Simulation summary

Calculations on Y2ZnSi (space group Amm2) (on the lattice of Y2ZnAl) with HSE06 yield a computed band gap of 0.00 eV.
Calculations on Cd4Hg2S3Te2Se (space group Cm) with HSE06 yield a computed band gap of 0.65 eV.
With PBEsol, we obtain for enargite-type Cu3PS4 ((001)-plane biaxial strain: +0.8%) an energy relative to the unstrained structure of 1.186 meV atom⁻¹ and a mean in-plane stress σ∥ (positive = tensile) of 1.409 GPa.
Calculations on Sb6GaP4As3 (space group R3m) (in the In6GaP4As3 lattice) with SevenNet-l3i5 (machine-learned potential) yield a minimum optical phonon frequency ω_min at the Γ point (imaginary modes negative) of -60.28 cm⁻¹.
Calculations on TiTe2 (space group P63mc) ((0001)-plane biaxial strain: +1.5%) with LDA yield a V/N of 25.7 Å³/atom. As measured, unstrained TiTe2 (P-3m1) has a volume of 26.76 Å³/atom (diffraction).
Calculations on Ca2AlSbO6 (space group C2/m) with HSE06 yield a formation energy from the elements of -2.59 eV per atom.
With PBEsol, we obtain for LaNbO4 (space group P2/c) a V/N of 13.5 Å³/atom. Experimentally, LaNbO4 (C2/c) has a volume of 13.85 Å³/atom (diffraction).
Calculations on KNa3TiS4 (space group P-43m) with mTASK yield a computed direct band gap of 3.890 eV.